Q: What does HSE03 give for Ni2PdMn (space group C2/m) (remark: doubtful: it relaxed to a cell whose proportions differ from the given one's by over 8%)?
A: The calculated band gap is 0.00 eV.

Q: What does r²SCAN give for Cd4MgS2Se3 (space group R3m)?
A: The electron effective mass is 0.14 m_e.

Q: What does r²SCAN give for HgMn3S3Te (space group Pmm2) (remark: not the ground state)?
A: The calculated band gap is 0.51 eV.

Task: estimate the HSE result for CrSe2 (space group Pa-3) (on the lattice of CrS2).
Answer: calculated band gap 0.00 eV
Measurements on CrSe2 (1H (trigonal prismatic) monolayer, P63/mmc) find a band gap of 0.75 eV (monolayer, film, nanostructure, scanning tunneling spectroscopy).

Task: estimate the WC result for Na2MgHgF6 (space group R3).
Answer: calculated band gap 2.98 eV

Task: estimate the HSE result for CuCs3F6 (space group P-1) (at 4 gigapascals).
Answer: volume 19.0 Å³/atom

Q: What does r²SCAN+D3(BJ) give for Au2BrI (space group P42cm)?
A: The lattice constant a is 4.241 Å, the lattice constant c is 13.29 Å, the density is 8.346 g/cm³ and the mean distance to the nearest neighbour is 2.524 Å.

Q: What does GGA-PBEsol give for TlHSiF6 (space group P1)?
A: The density is 3.912 g/cm³, the mean distance to the nearest neighbour is 1.596 Å, the lattice constant a is 5.142 Å and the mean distance from the Si site to its 6 nearest neighbours is 1.841 Å.

Q: What does PET-OMat-S (machine-learned potential) give for In2GaAlAs4 (space group P3m1)?
A: The mean lattice thermal conductivity at 300 K is 13.60 W/(m K), the lattice thermal conductivity across the c axis at 300 K is 15.62 W/(m K), the lattice thermal conductivity along the c axis at 300 K is 9.550 W/(m K) and the mean lattice thermal conductivity at 300 K with a single isotope of each element is 13.66 W/(m K).

Task: estimate the PET-MAD-S 1.6 (machine-learned potential) result for Ag2CdSiSe2Te2 (space group Fmm2).
Answer: shear modulus (Hill average) 14.50 GPa, Young's modulus (Hill average) 39.47 GPa, Poisson's ratio (Hill average) 0.361, longitudinal speed of sound in a polycrystal 3.458 km/s, transverse speed of sound in a polycrystal 1.611 km/s and elastic Debye temperature 176.6 K

Q: What does PBEsol+D3(BJ) give for Ga2SiSe (space group I-42d)?
A: The formation energy is -0.18 eV/atom.

Task: estimate the HSE result for In2Ti6O (space group Fm-3m).
Answer: calculated band gap 0.39 eV